Formula; Space group; Method; Remark; Result; experiment
CuAlO2; P4mm; MACE-MPA-0 (machine-learned potential); -; volume 11.6 Å³ per atom; CuAlO2 (R-3m): volume = 10.04 Å³/atom (diffraction)
AlBNP; P-6m2, #187; LDA; -; computed smallest direct gap 0.695 eV; -
ZrGeO4; P4/mmm, #123; MACE-MPA-0 (machine-learned potential); -; lowest optical phonon at the zone centre (negative if imaginary) -306.8 cm⁻¹; -
ordered Cd0.5Zn0.5S; R3m, #160; GGA-PBE; -; hole mass (harmonic mean over directions) 0.343 m_e; -
antifluorite Cu2Te; -; GGA-PBE; -; formation energy 0.09 eV per atom; Cu2Te (hexagonal, P6/mmm): formation enthalpy = -41.8 kJ/mol (298 K)
HfMoN2; P-3m1, #164; r²SCAN; -; "density of states within about 0.2 eV of the Fermi level 0.281 states/eV per atom; mean Fermi velocity 4.031 10⁵ m/s"; -
MgCu3S2Se2; P3m1, #156; SCAN; -; density of states within about 0.2 eV of the Fermi level 0.767 states/eV per atom; -
α-SnO; -; PBE+D3; without LO-TO splitting; highest zone-center phonon frequency 454 cm⁻¹; -